formula & space group & case & functional & remark & top optical phonon [cm-1] & measured \\
\hline
TiNi$_2$ & Cmcm & +2% [010] uniaxial strain, lateral dimensions fixed & HSE06 hybrid DFT & without LO-TO splitting & 285 & - \\
Au$_2$HgCl$_3$I & P1 & - & r2SCAN meta-GGA & without LO-TO splitting & 323 & - \\
InPOS3 & P1 & - & DFT (PBEsol) & without LO-TO splitting & 973 & - \\
Fe$_2$CrCSn & P4/mmm & -3% axial strain in the [001] direction & r2SCAN meta-GGA & without LO-TO splitting & 655 & - \\
GeF4 & I-43m & at 2 GPa & rVV10 & without LO-TO splitting & 706 & - \\
Mg$_2$ZnO$_3$ & P$\bar{3}$m1 & - & DFT (PBEsol) & without LO-TO splitting & 615 & - \\
ordered HgS$_{0.8}$Te$_{0.2}$ & P3m1 & - & MACE-MPA-0 (machine-learned potential) & without LO-TO splitting & 253 & - \\
3R-MoSSe & - & at 4 gigapascals & rev-vdW-DF2 & without LO-TO splitting & 436 & MoSSe (Janus 2H-type monolayer, P3m1): highest zone-centre phonon = 441 cm⁻¹ (monolayer, 298 K, Raman) \\